{"formula": "Li2HgGeSe4", "sg": "I-42m, No. 121", "xc": "r2SCAN with spin-orbit coupling", "valley splitting of the valence edge in r2SCAN [meV]": 0.000}
{"formula": "Na6H2TeS", "sg": "Fm-3m", "xc": "r2SCAN+rVV10", "theoretical least direct gap [eV]": 3.54}
{"formula": "TlCrSe2", "sg": "R3m, No. 160", "xc": "r²SCAN", "density [g/cm³]": 7.29, "energy above competing phases [meV/atom]": -4, "cohesive energy [eV/atom]": 3.38, "states at Fermi level [per eV per atom]": 0.06}
{"formula": "Mg2IrH3", "sg": "I-42m, No. 121", "xc": "PBEsol", "volume [Å³/atom]": 11.0}
{"formula": "TlSbO3", "sg": "R-3, No. 148", "xc": "r²SCAN", "formation energy [eV/atom]": -1.40}
{"formula": "CaHfRu6B4", "sg": "Pmmm", "xc": "r²SCAN", "magnetic moment [μB/atom]": 0.00}
{"formula": "Ca3CdBr8", "sg": "R-3m, No. 166", "xc": "r2SCAN+rVV10", "formation energy [eV/atom]": -1.98}
{"formula": "K2CdI4", "sg": "P21, No. 4", "xc": "r2SCAN, at 0 K, by one route", "spontaneous polarisation [μC/cm²]": 6.4}
{"formula": "Ge2TeSe", "sg": "R3m, No. 160", "xc": "r²SCAN", "theoretical Kane energy of the transition across the least direct gap [eV]": 2.16}
{"formula": "BiTaO4", "sg": "Cmc21, No. 36", "xc": "HSE06", "theoretical least direct gap [eV]": 4.35, "measured": "BiTaO4 (P-1): band gap 2.77 eV (powder, UV-visible diffuse reflectance)"}
{"formula": "Sc2AsSe", "sg": "P63/mmc, No. 194", "xc": "r²SCAN", "theoretical band gap [eV]": 0.00}
{"formula": "Na3TeF", "sg": "Pm-3m", "xc": "HSE06+D3", "volume [Å³/atom]": 18.9}